DFT results

optB88-vdW predicts that rhombohedral CS14 (R-3m) (pressure: 1 GPa) has a hole conductivity effective mass (directional harmonic mean) of 3.425 m_e.

r2SCAN meta-GGA gives rhombohedral Ir3TaO8 (R-3) a cell length a of 6.956 Å, a cell parameter along the c axis of 8.565 Å, a density ρ of 12.29 g/cc and a mean distance to the closest neighbouring atom of 2.009 Å.

N12 gives orthorhombic CoNa2Se2 (Ibam) (collinear up-up-down state) a near-Fermi-level density of states (DOS, window half-width ≈ 0.4 eV) of 0.766 states/eV per atom, a spin polarization around the Fermi energy of -9.10 % and a maximum spin magnetic moment on a single atom of 1.863 μ_B.

r2SCAN+D3(BJ) predicts that C5H4Cl2OS2 (C2/c) has an average volume per atom of 14 A^3/atom.

HSE06 hybrid DFT predicts that KAlSeS (P-1) (P-1 order with 71% unlike pairs) has an energy relative to the C2 ordering of -0.940 meV per atom.

GFN1-xTB (tight binding) gives Si7C6Ge (R3m) a near-Fermi-level density of states (DOS, window half-width ≈ 0.4 eV) of 0.228 states/eV per atom.

TM predicts that orthorhombic CrGa2TeO8 (Cmmm) ((001) biaxial strain, ε = -1.2%) has an average volume per atom of 10 A^3/atom.

r2SCAN meta-GGA predicts that rhombohedral In2ZnLi (R-3m) has a density ρ of 6.033 g/cc, a mean distance to the closest neighbouring atom of 2.939 Å, a cell length a of 3.239 Å, a cell parameter along the c axis of 27.45 Å and a Li-site bond length averaged over the 12 nearest neighbours of 3.112 Å.

HSE06 hybrid DFT predicts that A15 V3Ge (Pm-3n) (ε_[110] = +3%, uniaxial) has a theoretical electronic band gap of 0.0 eV. Measurements on unstrained V3Ge (Pm-3n) find a band gap of 0 eV (a metal, no gap).

MACE-MPA-0 (machine-learned potential) predicts that orthorhombic Ba4AsCl5 (Immm) has a lowest ω_opt(Γ) (< 0 if imaginary) of 40.38 1/cm.

rSCAN predicts that Ta2Ir5Co (Amm2) (remark: doubtful: it includes the strain energy of another functional's geometry) has a formation enthalpy of -0.6 eV per atom.

PET-OMat-S (machine-learned potential) gives cubic FeRuBa2O6 (Fm-3m) (ε_[111] = -1.5%, uniaxial) an E(ε) − E(0) of 2.155 meV per atom and a uniaxial stress (+ tensile, − compressive) of -3.560 GPa.

DFT-LDA predicts that tetragonal Ga5RhU (P4/mmm) has a near-Fermi-level density of states (DOS, window half-width ≈ 0.2 eV) of 0.643 states/eV per atom.

MACE-MPA-0 (machine-learned potential) gives rhombohedral Al4CuCo2 (R-3m) an average volume per atom of 13 A^3/atom.

HSE06 hybrid DFT gives tetragonal AlLiSe2 (I-42d) an average volume per atom of 23 A^3/atom.

r2SCAN meta-GGA predicts that tetragonal TiGeO4 (I-4) has a formation enthalpy of -2.5 eV per atom.